Comparing methods with experiment: lattice constant c

2H-Ag: calculated: PBE+D3(BJ) 4.708 Å; LDA 4.63 Å; r²SCAN 4.753 Å; GGA-PBEsol 4.698 Å; GGA-PBE 4.801 Å | measured: 4.79 Å (diffraction); 4.8 Å (2H)
Li2HfF6 (P-31m): calculated: GGA-PBEsol 4.605 Å; r²SCAN 4.62 Å; HSE 4.649 Å; GGA-PBE 4.668 Å | measured: 4.645 Å (diffraction structure determination); 4.637 Å (Li2ZrF6 type)
LaRhIn5 (P4/mmm): calculated: r²SCAN 7.637 Å; GGA-PBEsol 7.556 Å | measured: 7.59 Å (single crystal, single-crystal X-ray diffraction)
ThAl3 (P63/mmc): calculated: r²SCAN 4.578 Å | measured: 4.626 Å (hexagonal, X-ray diffraction); 4.62 Å; 4.61 Å (hexagonal)
EuBi2O4I (P4/mmm): calculated: GGA-PBE 9.789 Å; GGA-PBEsol 9.533 Å | measured: 9.582 Å (diffraction)
SrNiSi3 (I4mm): calculated: r²SCAN 9.776 Å | measured: 9.791 Å (X-ray powder diffraction)
Cs2TiF6 (P-3m1): calculated: GGA-PBE 5.192 Å; GGA-PBEsol 4.996 Å; LDA 4.753 Å; r²SCAN 4.954 Å | measured: 4.96 Å (hexagonal, X-ray diffraction)
hexagonal MnNiGe: calculated: GGA-PBE 5.261 Å | measured: 5.392 Å (Ni2In type); 5.391 Å (MnGeNi type, hexagonal)